Computed values

crystal & symmetry & system & lab value & functional & remark & calculated energy band gap [eV] \\
\hline
chalcopyrite silver aluminum diselenide & - & at 0.5 GPa & AgAlSe2 (I-42d) at ambient pressure: band gap = 2.55 eV & HSE06 & - & 2.3 \\
tetragonal Al2Se5 & I4/m, #87 & -1% uniaxial strain along [100] & - & evGW0@r²SCAN & - & 2.7 \\
A-gadolinium(III) oxide & - & +3.38% shear strain between [1-100] and [0001] & unstrained Gd2O3 (Ia-3): band gap = 5.4 eV (at an unstated temperature) & HSE06 & doubtful: the k-points may have missed a band edge, or a crossing of bands & 5.5 \\
tetragonal Ca2LaSc & P4mm, #99 & on the lattice of Ca2LaY & - & r²SCAN+D3(BJ) & - & 0.0 \\
rhombohedral InAl3Sb3As & R3m, #160 & - & - & SCAN+rVV10 & doubtful: the gap is so narrow that the bands may be crossed or inverted & 0.1 \\
tetragonal TaPd & P4/nmm, #129 & +1.6% uniaxial strain along [100] & - & r2SCAN & - & 0.0 \\
MgZnO2 & P-6m2 & +3% biaxial strain in the (10-10) plane & Mg0.5Zn0.5O (alloy): band gap = 4.5 eV (film) & DD-RSH-CAM & - & 4.5 \\
triclinic NbS2F2 & P-1, #2 & at 4 GPa & - & rev-vdW-DF2 & - & 1.4 \\
tetragonal Cs2KZrOH5 & I4mm, #107 & +1% uniaxial strain along [100], other dimensions held & - & TASK & - & 3.4 \\
Nb3In & Pm-3n & +1% biaxial strain in the (110) plane, other dimensions held & unstrained Nb3In (Pm-3n): band gap = 0 eV (a metal, no gap) & HSE06 & - & 0.0 \\
rhombohedral BaPtZnIn & R3m, #160 & - & - & MS-B86bl & - & 0.0 \\
Ag2CdHfSe2Te2 & Fmm2 & - & - & r²SCAN+D3(BJ) & - & 0.9 \\
rhombohedral WSTe & R3m, #160 & - & - & RS-DDH & - & 1.0 \\
orthorhombic GaAl3N4 & Amm2, #38 & +2% uniaxial strain along [100], other dimensions held & Al0.75Ga0.25N (alloy, wurtzite, P63mc): band gap = 5.25 eV (film, 300 K, deep-UV photoluminescence) & DD-RSH-CAM & - & 5.2 \\
tetragonal MgCd2Ir2Ag & I4mm, #107 & - & - & PBEsol & - & 0.0 \\
hexagonal VIrPd & P6_3/mmc, #194 & on the lattice of VIrCo & - & HSE06 & - & 0.0 \\
In2GaSb3 & Imm2 & - & - & vdW-DF3-opt2 & - & 0.0 \\
trigonal Ge6SiC & P3m1, #156 & - & - & HISS & - & 0.0 \\
rhombohedral Nb2WMo4 & R3m, #160 & - & - & HSEsol & - & 0.0 \\
tetragonal SrAu2Te2 & I4/mmm, #139 & - & - & HSE03 & - & 0.3 \\
tetragonal BaCa3Te4 & P4/mmm, #123 & - & - & PBE0+SOC & - & 2.6 \\
tetragonal NbRu2Cu & P4/mmm, #123 & - & - & r2SCAN & - & 0.0 \\
orthorhombic PtCu2Al4 & Cmmm, #65 & - & - & HSE06 & - & 0.0 \\
Pb2Cd2S3Te & Pm & +3% uniaxial strain along [010] & - & HISS & - & 2.0 \\